DFT results

Zr3Se2 in I4/mmm | rVV10 (remark: without LO-TO splitting) | top zone-centre optical mode 233 cm^-1
C10H6O6 in C2/c, under 6 GPa | HSE06+D3(BJ) (remark: without LO-TO splitting) | top zone-centre optical mode 3382 cm^-1
Rh3Ni4 in C2/m | PET-OMat-S (machine-learned potential) (remark: without LO-TO splitting) | top zone-centre optical mode 246 cm^-1
Cu3Ag in Pmm2 | PBEsol (remark: without LO-TO splitting) | top zone-centre optical mode 239 cm^-1
NiIn4Ag in P4/mmm | PBEsol (remark: without LO-TO splitting) | top zone-centre optical mode 151 cm^-1
InGaAlN3 in P3m1 | PET-MAD-S 1.6 (machine-learned potential) (remark: without LO-TO splitting) | top zone-centre optical mode 766 cm^-1
Mn4Ni in I4/m | SevenNet-l3i5 (machine-learned potential) (remark: without LO-TO splitting) | top zone-centre optical mode 293 cm^-1
Cd3HgZnS5 in R3m | SevenNet-0 (machine-learned potential) (remark: without LO-TO splitting) | top zone-centre optical mode 297 cm^-1
In5N2Sb3 in Immm | SevenNet-0 (machine-learned potential) (remark: without LO-TO splitting) | top zone-centre optical mode 432 cm^-1
Cu2GaInO4 in P-3m1 | SevenNet-l3i5 (machine-learned potential) (remark: without LO-TO splitting) | top zone-centre optical mode 692 cm^-1
Au4Cu3 in Immm | SevenNet-l3i5 (machine-learned potential) (remark: without LO-TO splitting) | top zone-centre optical mode 168 cm^-1
VW2AlC2 in P6_3/mmc | PET-OMat-S (machine-learned potential) (remark: without LO-TO splitting) | top zone-centre optical mode 708 cm^-1
AlNb2Mo in Fm-3m | PET-OMat-S (machine-learned potential) (remark: without LO-TO splitting) | top zone-centre optical mode 308 cm^-1
GaBiTe in Pnma | PET-OMat-S (machine-learned potential) (remark: doubtful: it relaxed to a cell whose proportions differ from the given one's by over 8%; without LO-TO splitting) | top zone-centre optical mode 204 cm^-1
GaAlP2 in P3m1 | PBEsol (remark: without LO-TO splitting) | top zone-centre optical mode 436 cm^-1
CuAg3Au3In5 in P3m1 | PET-OMat-S (machine-learned potential) (remark: without LO-TO splitting) | top zone-centre optical mode 189 cm^-1
Ni3HgAl2 in P4/mmm | PET-OMat-S (machine-learned potential) (remark: without LO-TO splitting) | top zone-centre optical mode 336 cm^-1
Hf4ScGaN2 in P-6m2 | PET-OMat-S (machine-learned potential) (remark: without LO-TO splitting) | top zone-centre optical mode 508 cm^-1
CO2-III in Cmce, under 4 GPa | rVV10 (remark: without LO-TO splitting) | top zone-centre optical mode 2313 cm^-1 [experimental value: CO2 (alpha-CO2 (cubic), Pa-3): highest zone-centre phonon = 2344 cm⁻¹ (film, 65 K, infrared transmission spectroscopy)]
Ti2Fe2Ir4CoNi3Ga4 in Fmm2 | PET-OMat-S (machine-learned potential) (remark: without LO-TO splitting) | top zone-centre optical mode 310 cm^-1
CdAt2 in I-42d | PBEsol (remark: without LO-TO splitting) | top zone-centre optical mode 131 cm^-1
C4H5N3O5 in P-1 | rVV10 (remark: without LO-TO splitting) | top zone-centre optical mode 3442 cm^-1
TaPt7 in I4/mmm | EAM (force field) (remark: without LO-TO splitting) | top zone-centre optical mode 159 cm^-1
Fr2KScCl6 in Fm-3m | PET-MAD-S 1.6 (machine-learned potential) (remark: without LO-TO splitting) | top zone-centre optical mode 293 cm^-1